Simulation summary

Formula & Space group & System & expt. & Theory & Result \\
\hline
MgCN2 & R-3m, No. 166 & compare: mixture & formation enthalpy -61 kcal/mol (298 K) & PBEsol & V0 (PBEsol) 10.86 Å3/atom; PBEsol formation energy -0.656 eV per atom \\
ThIrGe & Pnma, No. 62 & compare: mixture & - & PBEsol & V0 (PBEsol) 19.94 Å3/atom; PBEsol formation energy -0.908 eV per atom \\
CsCl-type LaMg & - & compare: elements & volume 31.05 Å³/atom (diffraction), formation enthalpy -24.3 kJ/mol, or -0.126 eV/atom (298 K) & PBEsol & V0 (PBEsol) 29.88 Å3/atom; PBEsol formation energy -0.092 eV per atom \\
MnO2 & P2/m, No. 10 & compare: structure & MnO2 (P42/mnm): volume 9.30 Å³/atom (diffraction); MnO2 (pyrolusite, β, P42/mnm): formation enthalpy -520.03 kJ/mol & PBEsol & V0 (PBEsol) 10.03 Å3/atom; PBEsol formation energy -1.686 eV per atom; maximum local magnetic moment (PBEsol) 2.47 Bohr magnetons \\